Formula	Space group	Method	Remark	Result	experiment
rhombohedral MgTiF6	R-3, No. 148	HSE06	relaxed again into space group Fm-3m, with a volume 8% larger than its try's, with a line 84% as strong at 296 cm⁻¹	frequency of the strongest Raman line in HSE06 685 cm⁻¹	-
CdI2-type TiCl2	P-3m1	HSE06+D3	-	frequency of the strongest Raman line in HSE06 255 cm⁻¹; scattering efficiency of the strongest Raman line above 50 cm⁻¹ in HSE06 104.3 10⁻⁹ per cm and steradian; scattering efficiency of all the Raman lines above 50 cm⁻¹, longitudinal ones aside, in HSE06 117.9 10⁻⁹ per cm and steradian; share of the strongest Raman line in the spectrum's area, in HSE06 88 %; highest vibration at Γ, without the longitudinal shift, in HSE06 301 cm⁻¹	-
orthorhombic perovskite YGaO3	-	HSE06	with a line 75% as strong at 269 cm⁻¹	frequency of the strongest Raman line in HSE06 513 cm⁻¹	-
orthorhombic LiO2	-	HSE06	with a line 68% as strong at 353 cm⁻¹	frequency of the strongest Raman line in HSE06 1315 cm⁻¹	-
T′-La2CuO4	I4/mmm	HSE06	-	frequency of the strongest Raman line in HSE06 462 cm⁻¹; scattering efficiency of the strongest Raman line above 50 cm⁻¹ in HSE06 102.1 10⁻⁹ per cm and steradian; scattering efficiency of all the Raman lines above 50 cm⁻¹, longitudinal ones aside, in HSE06 204.8 10⁻⁹ per cm and steradian; share of the strongest Raman line in the spectrum's area, in HSE06 50 %; highest vibration at Γ, without the longitudinal shift, in HSE06 505 cm⁻¹	La2CuO4 (Cmce): highest zone-centre phonon 684 cm⁻¹ (10 K, infrared reflectance with Kramers-Kronig analysis)
orthorhombic Zn2In3VO9	Cmcm, No. 63	HSE06	-	frequency of the strongest Raman line in HSE06 842 cm⁻¹; scattering efficiency of the strongest Raman line above 50 cm⁻¹ in HSE06 422.9 10⁻⁹ per cm and steradian; scattering efficiency of all the Raman lines above 50 cm⁻¹, longitudinal ones aside, in HSE06 839.9 10⁻⁹ per cm and steradian; share of the strongest Raman line in the spectrum's area, in HSE06 50 %; highest vibration at Γ, without the longitudinal shift, in HSE06 842 cm⁻¹	-
Na2NiHfO4	P2/m	HSE06	-	frequency of the strongest Raman line in HSE06 631 cm⁻¹; scattering efficiency of the strongest Raman line above 50 cm⁻¹ in HSE06 31.7 10⁻⁹ per cm and steradian; scattering efficiency of all the Raman lines above 50 cm⁻¹, longitudinal ones aside, in HSE06 78.1 10⁻⁹ per cm and steradian; share of the strongest Raman line in the spectrum's area, in HSE06 41 %; highest vibration at Γ, without the longitudinal shift, in HSE06 631 cm⁻¹	-